DFT-HSE06 gives rock-salt InN (Fm-3m, no. 225) (-0.8% biaxial strain in the (110) plane) (remark: without LO-TO splitting) a highest zone-center phonon of 310 cm-1. As measured, InN (F-43m) has a highest zone-centre phonon of 457 cm⁻¹ (film, Raman scattering).
HSE12s gives trigonal C2OZr6 (P-31m, no. 162) a theoretical band gap of 0.00 eV.
DFT-r2SCAN gives Ba2HgGe (Fm-3m) a density of 6.634 g/cm³, a mean distance to the nearest neighbour of 3.545 Å, a lattice constant a of 8.186 Å and a mean distance from the Ba site to its 8 nearest neighbours of 3.545 Å.
DFT-PBEsol predicts that tetragonal CaCu2S4Si (I-42m, no. 121) has a lowest optical phonon at the zone centre (negative if imaginary) of 57.30 cm⁻¹, a mean electronic relative permittivity of 7.069, a long-wavelength refractive index (mean over directions) of 2.659 and a birefringence (extraordinary less ordinary index) of -0.103.
PET-OMAD-S (machine-learned potential) gives hexagonal CoGeV (P63/mmc, no. 194) (remark: without LO-TO splitting) a highest zone-center phonon of 302 cm-1.
DFT-r2SCAN gives orthorhombic ordered Si0.5Ge0.5 (I212121, no. 24) a theoretical smallest direct gap of 0.902 eV.
SCAN+rVV10 gives Cd2In2O5 (R3m) an electron effective mass of 0.13 m_e.
DFT (LDA) gives hexagonal AuCaP (P63/mmc, no. 194) a volume of 19.8 Å³/atom. In experiments on it, the volume is 20.47 Å³/atom (diffraction).
DFT-PBEsol gives orthorhombic CdHg2STe3Zn (Amm2, no. 38) a volume of 30.2 Å³/atom.
HSE03+SOC gives K5AuO2Te (P4/mmm) an elastic constant C13 of 15.28 GPa, an elastic constant C33 of 53.30 GPa, an elastic constant C44 of 8.16 GPa, a Poisson's ratio (Hill average) of 0.293, a longitudinal speed of sound in a polycrystal of 3.395 km/s and a transverse speed of sound in a polycrystal of 1.838 km/s.
DFT-r2SCAN predicts that hexagonal Ba3Na3P2Sb (P-62m, no. 189) has a lowest optical phonon at the zone centre (negative if imaginary) of 56.67 cm⁻¹.
PET-OMAD-S (machine-learned potential) gives cubic AlN (F-43m, no. 216) a bulk modulus of 194 GPa. Measurements on AlN (wurtzite, P63mc) find a bulk modulus of 208 GPa.
PBEsol+DMFT predicts that δ-Al3Ni2 (+2.25% shear strain between [0001] and [11-20]) has a largest lasting moment of a d shell in the paramagnet of 0.023 μB, a largest instantaneous moment of a d shell of 0.938 μB and a mass enhancement of the quasiparticles of 1.103.
PET-MAD-S 1.6 (machine-learned potential) predicts that CaMg2S3 (Immm) has a shear modulus (Hill average) of 47.18 GPa, a Young's modulus (Hill average) of 115.8 GPa, a Poisson's ratio (Hill average) of 0.228, a longitudinal speed of sound in a polycrystal of 7.140 km/s, a transverse speed of sound in a polycrystal of 4.239 km/s and an elastic Debye temperature of 519.4 K.
HISS predicts that orthorhombic MgSiN2 (Pna21) (+2.25% biaxial strain in the (100) plane) has a theoretical smallest direct gap of 6.583 eV. In experiments on MgSiN2 (Pna21), the smallest direct gap is 6.35 eV (film, optical transmittance).
DFT (LDA) gives tetragonal SnV2 (I4/mmm, no. 139) a lowest optical phonon at the zone centre (negative if imaginary) of 177.9 cm⁻¹.